DFT results

compound & symmetry & system & method & result & experiment \\
\hline
orthorhombic KLaZr2O6 & #25 & - & PBEsol & G_VRH 71.94 GPa; modulus of elasticity (Hill average) 185.0 GPa & - \\
rhombohedral LiBiBr4 & #166 & - & PET-MAD-S 1.6+D3(BJ) (machine-learned potential) & G_VRH 8.17 GPa; modulus of elasticity (Hill average) 22.55 GPa; single-crystal elastic constant C11 41.07 GPa; single-crystal elastic constant C12 20.00 GPa; single-crystal elastic constant C13 28.51 GPa; single-crystal elastic constant C33 52.86 GPa & - \\
beta-GaSe & P63/mmc & started as P63/mmc & PBE+D3(BJ) & G_VRH 18.78 GPa; modulus of elasticity (Hill average) 46.83 GPa; ΔE (vs. R3m phase) 1.01 meV per atom & - \\
monoclinic Sc2InYN4 & #10 & - & PET-OMat-S (machine-learned potential) & G_VRH 109.9 GPa; modulus of elasticity (Hill average) 272.1 GPa & - \\
tetragonal Ni3Cu3Al2 & #115 & - & EAM (force field) & G_VRH 24.64 GPa; modulus of elasticity (Hill average) 65.33 GPa; single-crystal elastic constant C11 75.92 GPa; single-crystal elastic constant C12 50.32 GPa; single-crystal elastic constant C13 57.87 GPa; single-crystal elastic constant C33 81.22 GPa & - \\
hexagonal ordered W0.5Mo0.5Ru3 & #187 & - & PET-OMAD-S (machine-learned potential) & G_VRH 140.3 GPa; modulus of elasticity (Hill average) 364.7 GPa; single-crystal elastic constant C11 490.1 GPa; single-crystal elastic constant C12 222.1 GPa; single-crystal elastic constant C13 185.5 GPa; single-crystal elastic constant C33 571.1 GPa & - \\
hexagonal RbLiS & #194 & on the lattice of KLiS & PET-OMAD-S+D3(BJ) (machine-learned potential) & G_VRH 25.07 GPa; modulus of elasticity (Hill average) 63.87 GPa; single-crystal elastic constant C11 79.04 GPa; single-crystal elastic constant C12 29.56 GPa; single-crystal elastic constant C13 37.36 GPa; single-crystal elastic constant C33 59.14 GPa & - \\
tetragonal ordered AlAs0.5Sb0.5 & #115 & - & MACE-MPA-0 (machine-learned potential) & G_VRH 28.29 GPa; modulus of elasticity (Hill average) 73.39 GPa; single-crystal elastic constant C11 102.1 GPa; single-crystal elastic constant C12 27.54 GPa; single-crystal elastic constant C13 48.91 GPa; single-crystal elastic constant C33 88.26 GPa & - \\
Ge & - & - & WC & G_VRH 46.12 GPa; modulus of elasticity (Hill average) 112.9 GPa; single-crystal elastic constant C11 114.0 GPa; single-crystal elastic constant C12 45.15 GPa; single-crystal elastic constant C44 56.06 GPa; VRH Poisson's ratio 0.224 & shear modulus = 54.5 GPa (isotropic aggregate from single-crystal elastic constants), Young's modulus = 132 GPa, C11 = 128.5 GPa (300 K), C12 = 47.9 GPa (single crystal, 293 K, ultrasonic), C44 = 67 GPa (cubic, single crystal, 298 K, adiabatic), Poisson's ratio = 0.207 (isotropic average of measured elastic constants) \\
ScCa2TaO6 & Pmm2 & - & MACE-MPA-0 (machine-learned potential) & G_VRH 48.53 GPa; modulus of elasticity (Hill average) 125.8 GPa; VRH Poisson's ratio 0.296; polycrystalline longitudinal sound velocity 5.843 km s⁻¹; polycrystalline shear wave velocity 3.146 km s⁻¹; elastic Debye temperature θD 437.9 K & - \\
Co2NiIn & I4/mmm & - & PET-OMat-S (machine-learned potential) & G_VRH 45.76 GPa; modulus of elasticity (Hill average) 124.6 GPa; single-crystal elastic constant C11 195.8 GPa; single-crystal elastic constant C12 153.6 GPa; single-crystal elastic constant C13 124.7 GPa; single-crystal elastic constant C33 168.1 GPa & - \\
orthorhombic ordered Ta0.5Nb0.5P & #25 & - & MACE-MPA-0 (machine-learned potential) & G_VRH 111.7 GPa; modulus of elasticity (Hill average) 280.2 GPa; VRH Poisson's ratio 0.255; polycrystalline longitudinal sound velocity 6.140 km s⁻¹; polycrystalline shear wave velocity 3.524 km s⁻¹; elastic Debye temperature θD 467.4 K & - \\
cubic PbGe & #216 & - & SevenNet-l3i5 (machine-learned potential) & G_VRH 3.36 GPa; modulus of elasticity (Hill average) 9.76 GPa; single-crystal elastic constant C11 39.19 GPa; single-crystal elastic constant C12 29.58 GPa; single-crystal elastic constant C44 2.64 GPa; VRH Poisson's ratio 0.450 & - \\
BaNaSi4 & P2/m & - & PET-OMAD-S (machine-learned potential) & G_VRH 32.96 GPa; modulus of elasticity (Hill average) 80.71 GPa; VRH Poisson's ratio 0.224; polycrystalline longitudinal sound velocity 5.351 km s⁻¹; polycrystalline shear wave velocity 3.190 km s⁻¹; elastic Debye temperature θD 368.1 K & - \\
β-MoSi2 & P6222 & - & BLYP & G_VRH 120.6 GPa; modulus of elasticity (Hill average) 291.7 GPa; single-crystal elastic constant C11 319.4 GPa; single-crystal elastic constant C12 57.07 GPa; single-crystal elastic constant C13 105.2 GPa; single-crystal elastic constant C33 337.9 GPa & MoSi2 (I4/mmm): Young's modulus = 407 GPa (ceramic, sintered); MoSi2 (tetragonal, I4/mmm): shear modulus = 164.8 GPa (about 95% dense, 5.991 g/cc) \\
rhombohedral BaMgS2 & #166 & - & PET-OMAD-S+D3(BJ) (machine-learned potential) & G_VRH 30.31 GPa; modulus of elasticity (Hill average) 78.22 GPa; single-crystal elastic constant C11 90.73 GPa; single-crystal elastic constant C12 44.71 GPa; single-crystal elastic constant C13 44.83 GPa; single-crystal elastic constant C33 111.5 GPa & - \\